Relaxed structures from a DFT study of Si on O's site in CeO2 (Fm-3m)

They can include metastable forms and reference structures, such as a clean host or a free molecule. Learned potentials proposed many of the starting structures, and made any amorphous part.

A periodic cell (Ce20O39Si, charge -2), relaxed in r2SCAN with forces of up to 0.39 eV/Å left:
60
Lattice="-2.7188 5.4377 8.1565 8.1565 5.4377 2.7188 -8.1565 5.4377 -2.7188" pbc="T T T"
Si -6.792 6.8 -1.365
O -4.027 4.028 -1.33
Ce -2.666 2.668 -0.003
Ce 0.017 5.433 0.01
Ce -2.775 8.106 -0.004
Ce -5.313 5.287 0.122
O -4.114 9.492 1.344
O -1.412 9.464 1.325
O -4.031 4.025 1.403
O -1.387 4.116 1.378
O 1.358 4.144 1.357
O -6.807 6.823 1.406
O -4.06 6.768 1.409
O -1.36 6.789 1.358
O 1.359 6.801 1.355
O 1.358 9.457 1.358
Ce 2.703 5.434 2.702
Ce -2.71 5.477 2.749
Ce -5.468 8.184 2.718
Ce 0.014 8.166 2.699
Ce -2.722 10.857 2.688
Ce -0.125 2.872 2.842
O -9.54 9.483 4.05
O -1.347 9.545 4.038
O -1.405 4.138 4.122
O 1.328 4.135 4.125
O -4.078 6.812 4.074
O -1.357 6.829 4.067
O 1.362 6.809 4.075
O 4.071 6.771 4.073
O 6.746 6.775 4.065
O -6.812 9.545 4.109
O -4.078 9.518 4.074
O 1.38 9.482 4.105
O -4.081 12.226 4.075
O -1.411 12.269 4.092
Ce 2.753 8.119 5.425
Ce -2.689 8.184 5.432
Ce -0.002 10.935 5.377
Ce -2.749 13.559 5.438
Ce -0.001 5.49 5.487
Ce -5.436 10.853 5.462
O -4.096 6.77 6.744
O -1.352 6.824 6.74
O -1.326 9.574 6.741
O 1.403 9.576 6.747
O 1.408 6.833 6.775
O -4.043 9.493 6.807
O 4.076 9.52 6.795
O -6.743 12.212 6.803
O -4.069 12.21 6.794
O -1.362 12.25 6.794
O 1.358 12.265 6.802
Ce 0.12 8.31 8.03
Ce 2.712 10.92 8.124
Ce -0.012 13.606 8.169
O 4.032 9.461 9.468
O 1.386 9.555 9.49
O 1.358 12.228 9.509
Ce 5.311 10.728 10.752

A periodic cell (Ce20O39Si, charge +4), relaxed in r2SCAN with forces of up to 0.40 eV/Å left:
60
Lattice="-2.7188 5.4377 8.1565 8.1565 5.4377 2.7188 -8.1565 5.4377 -2.7188" pbc="T T T"
O -4.129 6.767 -1.372
Si -7.143 7.072 -1.075
Ce -2.637 2.7 -0.057
Ce -5.276 5.219 -0.021
Ce -0.046 5.433 -0.015
Ce -2.794 8.135 0.019
O -6.914 6.862 0.566
O -4.013 4.034 1.329
O 4.022 4.119 1.347
O 1.387 9.4 1.333
O -1.405 9.559 1.334
O -0.637 1.444 1.413
O 1.256 3.277 1.416
O 1.35 6.532 1.377
O -4.184 6.794 1.396
O -1.403 6.865 1.364
O -4.12 9.519 1.383
O -1.405 4.187 1.46
Ce -2.82 5.588 2.737
Ce 0.022 8.151 2.722
Ce -5.419 8.252 2.741
Ce 2.81 5.476 2.763
Ce -2.697 10.827 2.767
Ce -0.413 3.163 3.132
O 4.343 6.766 4.039
O 1.268 4.183 4.142
O -4.097 6.859 4.113
O -1.297 6.909 4.108
O 1.497 6.855 4.056
O -9.492 9.414 4.078
O -6.782 9.544 4.105
O -4.046 9.514 4.08
O -1.338 9.569 4.073
O 1.396 9.564 4.083
O -4.075 12.206 4.073
O -1.424 12.335 4.139
O -1.605 4.354 4.313
Ce 2.797 8.181 5.406
Ce -5.417 10.842 5.429
Ce -0.045 10.845 5.413
Ce 0.042 5.567 5.536
Ce -2.679 8.154 5.473
Ce -2.856 13.516 5.504
O 1.327 12.272 6.56
O 1.387 9.567 6.748
O -4.086 6.724 6.816
O 1.442 6.827 6.763
O -6.7 9.431 6.774
O -4.021 9.463 6.829
O -1.303 9.531 6.803
O 4.016 9.534 6.768
O -4.14 12.167 6.836
O -1.419 12.185 6.826
O -1.332 6.777 6.865
Ce 0.2 8.203 7.997
Ce -2.743 16.075 7.985
Ce 2.704 10.895 8.117
Ce 0.002 13.525 8.104
O 4.001 9.432 9.479
O 1.36 12.236 9.454

A periodic cell (Ce20O39Si, charge +3, atomic moments summing to 0.9 μB), relaxed in r2SCAN:
60
Lattice="-2.7188 5.4377 8.1565 8.1565 5.4377 2.7188 -8.1565 5.4377 -2.7188" pbc="T T T"
O -4.163 6.844 -1.384
Ce -2.692 2.765 -0.042
Ce -5.454 5.399 -0.003
Ce -2.813 8.063 0.053
Si 0.814 1.884 0.767
O -0.772 1.567 1.115
O 1.153 3.467 1.12
O -4.093 4.079 1.301
O -6.846 6.852 1.304
O 1.312 9.439 1.343
O 4.055 4.186 1.354
O 1.369 6.595 1.358
O -4.12 6.761 1.351
O -1.368 6.83 1.417
O -4.124 9.479 1.394
O -1.456 9.499 1.354
O -1.407 4.146 1.469
Ce -2.732 5.461 2.733
Ce -5.455 8.159 2.724
Ce 2.82 5.516 2.773
Ce 0.018 8.12 2.77
Ce -2.777 10.78 2.787
Ce -0.151 2.891 3.09
O -4.056 6.84 4.048
O 1.345 9.537 4.045
O -1.443 12.236 4.037
O 1.335 4.183 4.074
O 4.31 6.785 4.071
O 1.477 6.858 4.062
O -9.543 9.49 4.062
O -6.807 9.532 4.088
O -4.081 9.504 4.121
O -1.376 9.51 4.052
O -4.116 12.196 4.084
O -1.417 4.144 4.206
O -1.304 6.833 4.262
Ce -2.708 8.186 5.444
Ce 2.823 8.187 5.36
Ce -0.01 10.894 5.397
Ce -2.808 13.5 5.427
Ce 0.061 5.47 5.494
Ce -5.46 10.845 5.45
O -4.07 6.675 6.727
O 1.391 6.853 6.748
O -1.221 9.559 6.729
O 1.518 9.625 6.691
O -6.781 9.548 6.791
O -4.018 9.451 6.833
O 4.125 9.51 6.757
O -4.146 12.134 6.843
O -1.415 12.234 6.779
O 1.344 12.27 6.771
O -1.507 6.962 7.354
Ce 0.421 8.357 7.998
Ce -2.88 15.862 8.027
Ce -2.738 10.877 8.147
Ce 2.77 10.982 8.114
Ce 0.005 13.558 8.149
O 3.959 9.34 9.455
O 1.385 12.315 9.514

A periodic cell (Ce20O39Si, charge +6), relaxed in r2SCAN with forces of up to 0.16 eV/Å left:
60
Lattice="-2.7188 5.4377 8.1565 8.1565 5.4377 2.7188 -8.1565 5.4377 -2.7188" pbc="T T T"
O -4.69 7.051 -1.087
Ce -2.634 2.662 -0.059
Si -5.572 8.03 -0.103
Ce -2.587 8.141 0.003
Ce -5.318 5.076 0.102
O -6.565 7.052 0.77
O -4.625 8.985 0.843
O -1.31 4.163 1.308
O 1.327 6.689 1.334
O -1.338 6.869 1.338
O -3.996 3.85 1.377
O -4.053 6.587 1.44
O -1.51 9.537 1.375
O 1.33 9.56 1.359
O 1.624 3.493 1.625
Ce -2.762 5.481 2.749
Ce 2.711 5.628 2.68
Ce -0.02 8.16 2.747
Ce -0.313 2.898 2.825
Ce -2.604 10.939 2.787
Ce -5.476 8.125 2.882
O -4.066 9.515 3.902
O -1.513 4.15 4.131
O 4.183 6.562 4.05
O -4.117 6.833 4.136
O -1.347 6.844 4.112
O 6.983 6.832 4.091
O 1.418 6.881 4.057
O -9.515 9.515 4.084
O -6.783 9.469 4.125
O -1.347 9.54 4.114
O 1.355 9.569 4.087
O -4.002 12.212 4.075
O -1.302 12.272 4.133
O 1.151 4.169 4.154
Ce -5.375 10.779 5.337
Ce -2.705 8.126 5.437
Ce -0.069 10.857 5.45
Ce -0.008 5.443 5.456
Ce 2.791 8.097 5.459
Ce -2.776 13.615 5.46
O -4.04 9.473 6.698
O 1.373 9.529 6.66
O 1.271 12.227 6.667
O -4.069 6.743 6.808
O 1.444 6.765 6.836
O 4.019 9.502 6.817
O -6.722 9.571 6.788
O -1.355 9.579 6.839
O -4.266 12.184 6.781
O -1.477 12.255 6.806
O -1.349 6.811 6.929
Ce 0.122 8.258 7.848
Ce -2.808 10.934 8.081
Ce 2.7 10.864 8.137
Ce -0.054 13.598 8.126
O 1.424 9.593 9.338
O 1.328 12.328 9.486
O 4.109 9.47 9.558
Ce 5.383 10.804 10.809

A periodic cell (Ce20O39Si, charge +5, atomic moments summing to 0.7 μB), relaxed in r2SCAN with forces of up to 0.16 eV/Å left:
60
Lattice="-2.7188 5.4377 8.1565 8.1565 5.4377 2.7188 -8.1565 5.4377 -2.7188" pbc="T T T"
O -4.228 6.765 -1.378
Ce -2.63 2.693 -0.058
Ce -5.259 5.198 0.002
Ce -0.052 5.451 -0.006
Ce -2.815 8.125 0.028
O -6.894 6.82 0.444
O -0.626 1.433 1.339
O -3.989 4.025 1.338
O 4.023 4.131 1.347
O -1.419 9.543 1.324
O 1.38 9.462 1.329
O 1.268 3.27 1.351
O 1.35 6.566 1.375
O -4.188 6.785 1.402
O -1.411 6.864 1.395
O -4.125 9.514 1.388
O -1.38 4.181 1.474
Si 0.982 1.673 1.571
Ce -2.813 5.586 2.749
Ce 0.025 8.148 2.733
Ce 2.813 5.496 2.761
Ce -5.409 8.256 2.763
Ce -2.704 10.815 2.771
Ce -0.401 3.173 3.152
O 4.346 6.761 4.039
O 1.272 4.169 4.149
O 1.502 6.849 4.061
O -4.09 6.863 4.114
O -9.508 9.4 4.073
O -4.051 9.514 4.1
O -6.79 9.561 4.118
O -1.336 9.567 4.066
O 1.405 9.552 4.076
O -4.07 12.194 4.081
O -1.408 12.333 4.12
O -1.283 6.915 4.184
O -1.591 4.357 4.321
Ce 2.817 8.178 5.401
Ce -5.433 10.838 5.441
Ce -0.049 10.851 5.41
Ce -2.679 8.158 5.492
Ce -2.862 13.505 5.492
Ce 0.045 5.559 5.562
O 1.315 12.291 6.556
O 1.41 9.596 6.726
O -4.081 6.711 6.796
O 1.456 6.843 6.757
O -6.698 9.43 6.786
O -4.011 9.462 6.84
O -1.288 9.532 6.784
O 4.031 9.53 6.769
O -4.181 12.162 6.845
O -1.443 12.182 6.819
O -1.31 6.758 7.028
Ce 0.243 8.252 7.976
Ce -2.784 16.023 7.961
Ce 2.711 10.906 8.11
Ce -0.008 13.532 8.106
O 1.362 12.246 9.449
O 3.976 9.407 9.466

A periodic cell (Ce39O77Si, charge +4), relaxed in r2SCAN with forces of up to 0.12 eV/Å left:
117
Lattice="-8.1565 5.4377 8.1565 -8.1565 -8.1565 5.4377 8.1565 5.4377 8.1565" pbc="T T T"
O -1.384 -1.319 1.32
Ce -2.73 -0.056 2.768
O 1.29 1.426 3.272
O -4.003 -4.078 4.009
O -4.056 -1.382 4.076
O -1.343 -1.324 4.069
O -4.114 1.307 4.105
O -1.433 1.458 4.159
Ce -5.227 -5.456 5.218
Ce -2.704 -2.732 5.446
Ce -5.445 -0.067 5.426
Ce -0.048 -0.056 5.464
Ce 2.773 2.767 5.451
Ce -2.846 2.689 5.561
O 1.339 1.38 6.542
O -4.114 -4.076 6.748
O -6.789 3.934 6.726
O -6.876 -4.869 6.834
O -6.812 -1.657 6.807
O -4.085 -1.378 6.818
O -1.364 -1.374 6.78
O -6.803 1.199 6.783
O -4.109 1.323 6.824
O -1.381 1.327 6.84
O -4.1 4.056 6.818
O 1.403 4.108 6.829
O 4.088 4.08 6.78
O -8.743 -6.734 6.856
O -1.336 4.068 6.87
Si -7.091 -6.519 7.06
Ce -8.159 -0.028 8.149
Ce 0.002 2.723 8.142
Ce -5.382 -2.717 8.202
Ce -2.705 -0.03 8.177
Ce -5.442 2.641 8.161
Ce -2.669 5.407 8.151
Ce 2.76 5.438 8.167
Ce -8.568 -5.027 8.568
O 1.367 1.345 9.428
O -4.108 -4.11 9.496
O -4.064 -1.41 9.518
O -1.344 -1.388 9.53
O -9.495 -1.279 9.495
O -6.757 -1.331 9.534
O -4.059 1.304 9.523
O -1.328 1.32 9.546
O -9.491 1.401 9.498
O -6.791 1.374 9.514
O -3.999 3.981 9.5
O -6.759 4.089 9.485
O -1.321 4.053 9.528
O 1.378 4.067 9.514
O 4.077 4.086 9.53
O -6.891 -4.01 9.586
O -9.758 -3.835 9.757
Ce -10.812 0.03 10.816
Ce 2.718 2.72 10.833
Ce -2.709 -2.731 10.86
Ce -5.417 0.009 10.883
Ce 0.034 -0.047 10.866
Ce -8.132 2.731 10.861
Ce -2.653 2.654 10.858
Ce -5.231 5.23 10.878
Ce 0.025 5.411 10.853
Ce -8.12 -2.591 10.999
O -12.147 -1.393 12.142
O -4.065 -1.357 12.247
O -9.475 -1.325 12.247
O -4.03 1.323 12.24
O 1.414 1.346 12.211
O -9.47 1.395 12.221
O -6.769 1.394 12.225
O -4.005 4.002 12.23
O -1.313 4.02 12.234
O 1.366 4.05 12.236
O -4.117 6.751 12.248
O -1.38 6.751 12.201
O 1.351 6.759 12.222
O -1.369 -1.425 12.258
O -6.769 -1.32 12.27
O -1.314 1.303 12.267
O -6.756 4.124 12.265
Ce -2.725 0.025 13.546
Ce -0.035 2.709 13.537
Ce -0.008 8.066 13.524
Ce -8.138 0.03 13.612
Ce -5.458 2.699 13.6
Ce -2.702 5.441 13.592
O -12.231 -1.413 14.906
O -9.486 -1.375 14.944
O -9.544 1.34 14.94
O -6.816 1.359 14.949
O -4.116 1.376 14.932
O -4.126 4.118 14.925
O -1.384 4.086 14.921
O -4.098 6.832 14.947
O -1.367 6.765 14.937
O -1.367 9.436 14.878
O -6.695 -1.366 14.957
O -3.817 -1.353 14.975
O -6.839 4.089 14.968
O -1.439 1.421 15.051
Ce -0.007 10.647 16.108
Ce -10.879 -0.033 16.283
Ce -5.427 -0.009 16.32
Ce -8.164 2.686 16.322
Ce -2.843 2.836 16.286
Ce -5.46 5.452 16.277
Ce -2.726 8.13 16.308
O -9.55 1.314 17.634
O -6.829 1.328 17.641
O -4.101 4.101 17.62
O -4.074 6.8 17.64
O -4.159 1.337 17.664
O -6.794 4.061 17.682
Ce -5.442 2.679 18.986
O -6.757 4.004 20.401

A periodic cell (Ce39O77Si, charge +6), relaxed in r2SCAN:
117
Lattice="-8.1565 5.4377 8.1565 -8.1565 -8.1565 5.4377 8.1565 5.4377 8.1565" pbc="T T T"
O -1.372 -1.381 1.343
Ce -2.734 -0.027 2.695
O 1.605 1.613 3.463
O -4.034 -4.044 3.893
O -4.095 -1.354 4.019
O -1.375 -1.376 4.069
O -4.06 1.338 4.064
O -1.335 1.344 4.14
Ce -5.314 -5.332 5.071
Ce -2.726 -2.734 5.394
Ce -5.449 -0.01 5.374
Ce -0.105 -0.11 5.518
Ce -2.805 2.676 5.472
Ce 2.686 2.688 5.609
O -4.015 -4.028 6.571
O 1.304 1.312 6.636
O 4.077 4.075 6.606
O -6.848 -1.527 6.736
O -9.396 -6.796 6.814
O -1.402 -1.406 6.802
O -4.129 -1.316 6.792
O -6.82 1.283 6.777
O -1.409 1.295 6.83
O -4.122 1.36 6.795
O -6.821 4.017 6.802
O -1.37 4.03 6.783
O 1.375 4.038 6.827
O -4.098 4.056 6.804
O -6.552 -4.697 7.027
Si -5.566 -5.568 8.015
Ce -5.475 -2.533 8.114
Ce -8.187 0.015 8.127
Ce -5.461 2.677 8.135
Ce -0.024 2.688 8.144
Ce -2.653 5.325 8.058
Ce -2.733 -0.02 8.155
Ce -8.516 -5.317 8.274
O -4.621 -4.617 8.964
O 4.077 4.083 9.422
O -9.716 -4.044 9.548
O -7.015 -3.99 9.547
O -4.077 -1.535 9.506
O -1.348 -1.359 9.536
O -9.51 -1.347 9.458
O -6.77 -1.267 9.453
O -4.086 1.293 9.506
O -1.357 1.32 9.52
O 1.351 1.346 9.457
O -9.51 1.359 9.487
O -6.808 1.442 9.51
O -1.336 4.026 9.465
O -4.027 4.062 9.517
O 1.364 4.078 9.486
O -6.79 4.218 9.538
Ce -10.819 -0.011 10.796
Ce -2.685 2.63 10.847
Ce 2.717 2.77 10.772
Ce 0.013 5.407 10.832
Ce -8.164 -2.699 10.861
Ce -2.658 -2.646 10.937
Ce -5.444 0.011 10.89
Ce -0.002 -0.013 10.86
Ce -8.18 2.704 10.87
Ce -5.317 5.08 11.004
O -9.482 -1.403 12.192
O -6.772 -1.361 12.201
O -4.051 -1.369 12.241
O -1.35 -1.374 12.241
O -9.499 1.334 12.211
O -4.079 1.281 12.243
O -1.36 1.337 12.22
O -6.799 1.361 12.229
O 1.361 1.406 12.219
O -1.365 4.06 12.182
O 1.33 4.093 12.184
O -1.298 6.804 12.174
O 1.381 6.785 12.215
O -12.168 -1.38 12.261
O -4.041 3.891 12.281
O -6.806 4.101 12.316
O -4.015 6.581 12.28
Ce -8.147 -0.009 13.55
Ce -0.093 2.783 13.482
Ce -5.445 -2.697 13.569
Ce -2.738 -0.005 13.587
Ce -2.726 5.424 13.598
Ce -0.004 8.112 13.583
Ce -5.456 2.64 13.664
O -9.671 -1.416 14.894
O -6.841 -1.375 14.918
O -4.054 -1.369 14.948
O -1.335 1.422 14.944
O -1.395 4.105 14.899
O -1.386 6.812 14.928
O -9.458 1.3 14.964
O -6.784 1.329 14.961
O -4.063 1.343 14.967
O -6.861 4.038 15.023
O -4.133 4.081 14.977
O -4.136 6.814 14.976
O -1.354 9.526 14.954
O -12.847 -1.122 15.193
Ce -10.693 -0.037 16.269
Ce -5.457 -0.021 16.315
Ce -8.167 2.697 16.335
Ce -2.801 2.769 16.308
Ce -5.454 5.403 16.331
Ce -2.73 8.127 16.292
Ce -0.065 10.777 16.257
O -4.074 6.786 17.606
O -9.711 1.348 17.672
O -6.904 1.342 17.682
O -4.201 1.346 17.689
O -4.095 4.066 17.693
O -6.8 4.058 17.752
Ce -5.467 2.668 19.032
O -6.784 4.061 20.538

A periodic cell (Ce20O39Si, charge +6), relaxed in HSE06:
60
Lattice="-2.7188 5.4377 8.1565 8.1565 5.4377 2.7188 -8.1565 5.4377 -2.7188" pbc="T T T"
O -4.687 7.065 -1.075
Ce -2.629 2.661 -0.067
Si -5.563 8.042 -0.093
Ce -2.571 8.145 0.016
Ce -5.315 5.075 0.108
O -6.556 7.071 0.774
O -4.618 8.986 0.855
O -1.304 4.175 1.309
O 1.334 6.669 1.336
O -1.331 6.893 1.33
O -4.015 3.834 1.366
O -1.519 9.55 1.369
O 1.329 9.541 1.351
O -4.043 6.566 1.454
O 1.634 3.494 1.633
Ce -2.774 5.485 2.747
Ce 2.723 5.648 2.681
Ce -0.313 2.906 2.818
Ce -0.022 8.163 2.761
Ce -2.593 10.952 2.788
Ce -5.473 8.113 2.901
O -4.078 9.524 3.894
O 4.189 6.541 4.046
O 1.436 6.908 4.042
O -1.526 4.127 4.112
O -4.117 6.845 4.143
O -1.345 6.833 4.113
O 6.988 6.843 4.09
O -6.769 9.443 4.131
O -9.507 9.525 4.074
O -1.351 9.532 4.122
O 1.354 9.598 4.077
O -3.995 12.225 4.073
O -1.294 12.262 4.119
O 1.131 4.193 4.158
Ce -5.364 10.759 5.325
Ce -0.004 5.431 5.446
Ce -2.703 8.115 5.442
Ce 2.791 8.096 5.464
Ce -0.085 10.842 5.462
Ce -2.773 13.617 5.451
O -4.037 9.456 6.687
O 1.355 9.493 6.659
O 1.274 12.207 6.654
O -4.083 6.725 6.815
O 1.44 6.751 6.84
O 4.006 9.513 6.819
O -6.723 9.595 6.8
O -4.28 12.175 6.793
O -1.496 12.265 6.808
O -1.363 6.821 6.933
O -1.342 9.584 6.851
Ce 0.122 8.245 7.849
Ce 2.69 10.851 8.14
Ce -2.822 10.951 8.071
Ce -0.061 13.601 8.116
O 1.434 9.61 9.327
O 1.317 12.35 9.491
O 4.127 9.456 9.567
Ce 5.378 10.799 10.794

A periodic cell (Ce20O39Si, charge +4), relaxed in HSE06:
60
Lattice="-2.7188 5.4377 8.1565 8.1565 5.4377 2.7188 -8.1565 5.4377 -2.7188" pbc="T T T"
O -4.107 6.775 -1.361
Si -7.119 7.025 -1.101
Ce -2.65 2.715 -0.08
Ce -5.277 5.216 -0.008
Ce -2.798 8.135 0.027
O -6.903 6.842 0.548
O -4.032 4.04 1.332
O 1.386 9.354 1.346
O -1.416 9.566 1.334
O -0.623 1.425 1.398
O 1.268 3.234 1.393
O 4.026 4.129 1.355
O 1.336 6.482 1.389
O -4.171 6.795 1.415
O -1.416 6.879 1.358
O -4.127 9.522 1.392
O -1.4 4.19 1.459
Ce -2.813 5.59 2.737
Ce 0.017 8.15 2.725
Ce 2.822 5.502 2.769
Ce -5.409 8.257 2.765
Ce -2.702 10.823 2.773
Ce -0.386 3.147 3.102
O 4.358 6.765 4.024
O 1.258 4.181 4.148
O -4.085 6.858 4.122
O -1.29 6.914 4.1
O 1.511 6.871 4.064
O -9.501 9.433 4.087
O -6.776 9.544 4.117
O -4.052 9.525 4.078
O -1.345 9.574 4.08
O 1.387 9.569 4.103
O -4.084 12.216 4.078
O -1.425 12.344 4.139
O -1.578 4.328 4.28
Ce 2.787 8.195 5.417
Ce -0.059 10.837 5.432
Ce -5.426 10.856 5.437
Ce 0.037 5.557 5.529
Ce -2.674 8.147 5.478
Ce -2.845 13.521 5.489
O 1.323 12.274 6.553
O -4.097 6.726 6.823
O -1.332 6.78 6.831
O 1.422 6.822 6.769
O -6.703 9.45 6.788
O -4.024 9.466 6.821
O -1.305 9.538 6.799
O 4.007 9.544 6.766
O 1.38 9.558 6.769
O -4.122 12.174 6.823
O -1.419 12.204 6.836
Ce 0.2 8.196 8.009
Ce -2.751 16.063 7.981
Ce -2.778 10.898 8.134
Ce 2.707 10.897 8.12
Ce -0.006 13.537 8.097
O 1.352 12.252 9.438
O 4.007 9.43 9.474

A periodic cell (Ce20O39Si, charge +3, net moment 1 μB), relaxed in HSE06:
60
Lattice="-2.7188 5.4377 8.1565 8.1565 5.4377 2.7188 -8.1565 5.4377 -2.7188" pbc="T T T"
O -4.1 6.78 -1.367
Si -7.105 7.025 -1.097
Ce -2.604 2.686 -0.038
Ce -5.267 5.206 -0.013
Ce -2.797 8.137 0.021
O -6.895 6.845 0.554
O 1.373 9.343 1.346
O -1.427 9.598 1.333
O -0.606 1.443 1.391
O 1.286 3.234 1.401
O -4.058 4.076 1.385
O 4.038 4.114 1.35
O 1.326 6.492 1.389
O -4.167 6.791 1.397
O -1.421 6.911 1.362
O -4.133 9.492 1.372
O -1.349 4.26 1.509
Ce -2.817 5.591 2.739
Ce -5.414 8.241 2.744
Ce 0.008 8.154 2.72
Ce 2.813 5.498 2.762
Ce -2.736 10.814 2.774
Ce -0.381 3.152 3.108
O -4.062 9.516 4.048
O 1.264 4.19 4.136
O 4.236 6.702 4.095
O -4.096 6.862 4.089
O -1.307 6.911 4.103
O 1.466 6.874 4.061
O -9.493 9.435 4.092
O -6.772 9.536 4.089
O -1.357 9.57 4.083
O 1.373 9.563 4.094
O -4.081 12.211 4.106
O -1.428 12.342 4.128
O -1.574 4.325 4.294
Ce 2.79 8.184 5.411
Ce -5.423 10.841 5.444
Ce -0.056 10.83 5.427
Ce 0.041 5.563 5.529
Ce -2.676 8.146 5.477
Ce -2.846 13.517 5.489
O 1.321 12.265 6.524
O -4.016 6.654 6.737
O -6.749 9.484 6.739
O -1.3 6.788 6.836
O 1.435 6.818 6.764
O -3.963 9.521 6.757
O -1.274 9.539 6.805
O 1.394 9.549 6.758
O 4.018 9.529 6.787
O -4.122 12.182 6.836
O -1.416 12.204 6.825
Ce 0.214 8.195 8.01
Ce -2.74 16.066 7.973
Ce -2.77 10.907 8.118
Ce 2.721 10.888 8.117
Ce 0.017 13.538 8.101
O 1.323 12.204 9.39
O 4.016 9.413 9.486

A periodic cell (Ce20O39Si, charge +5, net moment 1 μB), relaxed in HSE06:
60
Lattice="-2.7188 5.4377 8.1565 8.1565 5.4377 2.7188 -8.1565 5.4377 -2.7188" pbc="T T T"
O -4.209 6.767 -1.374
Si -7.174 7.081 -1.15
Ce -2.638 2.704 -0.082
Ce -5.258 5.193 0.014
Ce -0.069 5.472 -0.014
Ce -2.822 8.129 0.041
O -6.889 6.802 0.432
O -0.619 1.416 1.33
O 1.276 3.23 1.335
O -4.005 4.034 1.337
O 1.382 9.422 1.336
O -1.428 9.552 1.32
O 4.025 4.134 1.353
O 1.338 6.523 1.382
O -4.179 6.787 1.413
O -1.419 6.876 1.391
O -4.13 9.52 1.401
O -1.375 4.185 1.482
Ce -2.812 5.59 2.747
Ce 0.023 8.152 2.742
Ce 2.832 5.52 2.769
Ce -5.399 8.266 2.787
Ce -2.71 10.809 2.777
Ce -0.388 3.169 3.135
O 4.361 6.762 4.025
O -4.08 6.862 4.119
O 1.521 6.862 4.059
O -9.518 9.41 4.081
O -4.053 9.519 4.098
O -6.787 9.563 4.13
O -1.342 9.573 4.068
O 1.401 9.56 4.092
O -4.072 12.202 4.084
O -1.404 12.346 4.121
O 1.254 4.165 4.154
O -1.275 6.922 4.176
O -1.572 4.337 4.294
Ce 2.811 8.189 5.409
Ce -5.437 10.849 5.444
Ce -0.067 10.839 5.429
Ce -2.671 8.151 5.499
Ce -2.858 13.5 5.48
Ce 0.044 5.561 5.561
O 1.311 12.294 6.542
O 1.404 9.59 6.749
O -4.089 6.711 6.8
O 1.444 6.844 6.76
O -6.696 9.443 6.8
O -4.014 9.46 6.838
O -1.284 9.535 6.777
O 4.023 9.536 6.765
O -4.17 12.165 6.841
O -1.446 12.191 6.829
O -1.311 6.758 6.979
Ce 0.249 8.247 7.978
Ce -2.793 16.009 7.953
Ce 2.717 10.909 8.113
Ce -0.013 13.536 8.097
O 1.355 12.257 9.437
O 3.986 9.408 9.463
